At the HSEsol level, triclinic C18H4F4N4S4 (P-1, triclinic) (P = 2 GPa) shows a calculated minimum direct band gap of 1.724 eV and a mh* (harmonic average over directions) of 0.665 m0.
According to DFT-HSE06, trigonal Al4As6BIn (P3m1, trigonal) has a calculated minimum direct band gap of 0.251 eV.
At the HSE06+D3 level, InGaS2 (P3m1) (on the lattice of InGaSe2) shows a calculated minimum direct band gap of 1.472 eV, a GH of 10.45 GPa, a modulus of elasticity (Hill average) of 23.57 GPa, a C11 of 62.22 GPa, a C12 of 8.01 GPa and a C13 of -0.66 GPa.
According to DFT-HSE06, orthorhombic Ca4O11Zr4 (Amm2, orthorhombic) has a calculated minimum direct band gap of 1.311 eV.
According to DFT-PBEsol, wurtzite-stannite CdCu2S4Si (P = 7.5 GPa) has a calculated minimum direct band gap of 1.397 eV. In the lab, CdCu2S4Si (orthorhombic, Pmn21) at ambient pressure shows a band gap of 2.45 eV.
At the MS-PBEl level, K2ZnSnSe4 (I-42m) shows a calculated minimum direct band gap of 2.196 eV.
At the DFT-HSE06 level, Mg2Hg3SSe4 (R3m) shows a calculated minimum direct band gap of 0.676 eV.
According to vdW-DF-cx, orthorhombic AgCNO (Cmcm, orthorhombic) (P = 8 GPa) has a calculated minimum direct band gap of 1.745 eV.
At the r2SCAN0 level, tetragonal AlAu2BSe4 (I-4, tetragonal) shows a calculated minimum direct band gap of 2.269 eV.
At the DFT-HSE06 level, trigonal GeO6TaY (P312, trigonal) (-3% (0001) biaxial strain) shows a calculated minimum direct band gap of 5.607 eV and a median energy of optical transitions of 11.19 eV.
At the DFT-HSE06 level, cubic HfPbS3 (Pm-3m, cubic) shows a calculated minimum direct band gap of 1.668 eV.
At the DFT-HSE06 level, Na5HF4 (C2/m) (-0.5% biaxial strain in the (010) plane) shows a calculated minimum direct band gap of 6.787 eV, an E_strained − E_unstrained of 0.267 meV/atom and a ⟨σ∥⟩ (tension positive) of -0.454 GPa.
At the DFT-HSE06 level, rhombohedral ordered Cd0.2Hg0.4Zn0.4Te (R3m, rhombohedral) shows a calculated minimum direct band gap of 0.864 eV.
At the DFT-PBEsol level, orthorhombic Ag2AsBiCs4 (Amm2, orthorhombic) shows a calculated minimum direct band gap of 0.967 eV.
At the DFT-HSE06 level, rock-salt CdO (+1% (001) biaxial strain) shows a calculated minimum direct band gap of 2.181 eV, an E_strained − E_unstrained of 1.535 meV/atom and a ⟨σ∥⟩ (tension positive) of 1.840 GPa. Experiment gives unstrained CdO (rocksalt, Fm-3m) a smallest direct gap of 2.3 eV (optical band gap).
At the DFT-r2SCAN level, rhombohedral S12WY6 (R-3, rhombohedral) ((0001)-plane biaxial strain: -2.4%, cell clamped out of plane) shows a calculated minimum direct band gap of 0.949 eV.
According to GW (G0W0@r2SCAN), tetragonal B2CdO4 (I4/m, tetragonal) (-1.2% strain applied along the [001] axis) has a calculated minimum direct band gap of 5.903 eV.
At the optB88-vdW level, CuCdHgGaS4 (I-4) shows a calculated minimum direct band gap of 0.469 eV.
At the HSE06+D3 level, orthorhombic C4H16Cl6N2Pt (Immm, orthorhombic) (P = 4 GPa) shows a calculated minimum direct band gap of 3.506 eV.
According to DFT-HSE06, trigonal MoO9Pb3Y2 (P-3m1, trigonal) has a calculated minimum direct band gap of 3.461 eV.
According to DFT-HSE06, CsCl-type SSr has a calculated minimum direct band gap of 2.850 eV and a mh* (harmonic average over directions) of 0.429 m0. In the lab, SSr (NaCl structure, Fm-3m) shows a smallest direct gap of 4.83 eV (2 K, at X).
At the HSE12s level, tetragonal ordered Si0.5Ge0.5S2 (I-4, tetragonal) shows a calculated minimum direct band gap of 3.968 eV.
According to r2SCAN+D3(BJ)-ATM, C8H12O4 (P-1) has a calculated minimum direct band gap of 3.741 eV.
At the DFT-PBEsol level, monoclinic As3Ga2K2 (P21/c, monoclinic) (+1.5% strain applied along the [100] axis) shows a calculated minimum direct band gap of 1.088 eV.
At the HSE06+D3 level, β-InSe (+2% strain applied along the [0001] axis) shows a calculated minimum direct band gap of 1.410 eV. Experiment gives InSe (P63/mmc) a band gap of 1.34 eV (as the energy of the lowest free exciton, at 17 K, by optical absorption, on a single crystal).
At the HSE06@PBE level, InAl3P3Sb (Pmm2) (+1% uniaxial strain along [001]) shows a calculated minimum direct band gap of 1.563 eV.
According to DFT-r2SCAN, BaCuSeF (P4/nmm) (on the lattice of SrCuSeF) has a calculated minimum direct band gap of 1.683 eV. Measurements on BaCuSeF (P4/nmm) find a band gap of 3.0 eV (298 K, bulk, undoped).
According to r2SCAN0, In3Ga3NP4As (P1) (+1.5% biaxial strain in the (010) plane, other dimensions held) has a calculated minimum direct band gap of 1.695 eV.
At the TASK level, monoclinic C2H8N2 (P21/c, monoclinic) (P = 1 GPa) shows a calculated minimum direct band gap of 6.494 eV.
At the DFT-HSE06 level, cubic CdO6SeSr2 (Fm-3m, cubic) (keeping the Ba2CdSeO6 lattice) shows a calculated minimum direct band gap of 1.726 eV, a GH of 39.57 GPa, a modulus of elasticity (Hill average) of 104.7 GPa, a C11 of 178.0 GPa, a C12 of 58.89 GPa and a C44 of 29.93 GPa.
At the DFT-PBEsol level, tetragonal Ge3O8Pb5 (I4mm, tetragonal) shows a calculated minimum direct band gap of 1.020 eV.
According to DD-r2SCANH, triclinic Br4C4S3 (P-1, triclinic) (P = 1 GPa) has a calculated minimum direct band gap of 3.431 eV.